{"formula": "Ga7Te8I5", "sg": "Pm", "xc": "r2SCAN", "net spin moment [Bohr magnetons per atom]": 0.00}
{"formula": "U₂OsC₂", "sg": "I4/mmm", "xc": "r2SCAN", "maximum on-site magnetic moment [μB]": 0.90, "net magnetization [T]": 0.00, "absolute spin polarisation at the Fermi level [%]": 0.0, "energy by which FM order is favored over the best competing order [meV per magnetic atom]": -19}
{"formula": "Li₂CeF₆", "sg": "P-31m", "xc": "HSE06", "calculated band-gap energy [eV]": 5.11}
{"formula": "KCrSnS₄", "sg": "P2₁/m", "xc": "r²SCAN+rVV10", "maximum on-site magnetic moment [μB]": 2.76, "net magnetization [T]": 0.00, "energy by which FM order is favored over the best competing order [meV per magnetic atom]": -21}
{"formula": "SnB₆", "sg": "Pm-3m", "case": "spin polarization neglected", "xc": "PBE", "bulk elastic modulus [GPa]": 151}
{"formula": "MgInGaTe₄", "sg": "I-4", "xc": "r²SCAN+rVV10", "net spin moment [Bohr magnetons per atom]": 0.00}
{"formula": "TaSbO₄", "sg": "C2/c", "xc": "r2SCAN", "ρ [g cm⁻³]": 7.41, "decomposition energy ΔE_d (compound minus competing phases) [meV atom⁻¹]": 6, "atomization energy per atom [eV atom⁻¹]": 6.06, "measured": "TaSbO4 (stibiotantalite, Pna21): density 7.53 g/cm³"}
{"formula": "Eu₂BN₂Br", "sg": "Pnnm", "xc": "r²SCAN+U, with Eu²⁺ and U = 5 eV", "energy position of the first unoccupied 4f state from r²SCAN+U [eV]": 10.8, "r2SCAN+U energy of the highest occupied 4f state [eV]": 0.6}
{"formula": "CeSn₃", "sg": "Pm-3m", "xc": "r2SCAN", "remark": "the magnetic order is undecided", "maximum on-site magnetic moment [μB]": 0.94, "net magnetization [T]": 0.11, "absolute spin polarisation at the Fermi level [%]": 10, "energy by which FM order is favored over the best competing order [meV per magnetic atom]": 0.8}
{"formula": "Ba₂Mg(BO₃)₂", "sg": "R-3m", "xc": "G₀W₀@r²SCAN (with r²SCAN's spin-orbit coupling added)", "calculated smallest direct gap from G0W0 with spin-orbit coupling [eV]": 7.67, "calculated difference between the direct and fundamental band gaps (G0W0+SOC) [eV]": 0.00}
{"formula": "Ni₁₁Fe₄S₁₆", "sg": "P3m1", "xc": "r2SCAN", "net spin moment [Bohr magnetons per atom]": 0.38}
{"formula": "U4BeSi3", "sg": "Pm", "xc": "r2SCAN", "volume per atom [A^3/atom]": 18.3}
{"formula": "gamma′-Co₃Al", "xc": "r2SCAN", "heat of formation [eV atom⁻¹]": -0.16}
{"formula": "nadorite (PbSbO₂Cl)", "xc": "r2SCAN", "net spin moment [Bohr magnetons per atom]": 0.00}
{"formula": "Ag2S", "sg": "Cmcm", "xc": "r²SCAN+D4", "ρ [g cm⁻³]": 6.47, "decomposition energy ΔE_d (compound minus competing phases) [meV atom⁻¹]": 67, "measured": "Ag2S (acanthite, P21/c): density 7.22 g/cm³ (measured density)"}
{"formula": "yttrium manganate", "sg": "P2₁/c", "xc": "r²SCAN+U+rVV10", "volume per atom [A^3/atom]": 10.9, "measured": "YMnO3 (P63cm): volume 12.41 Å³/atom (293 K, diffraction)"}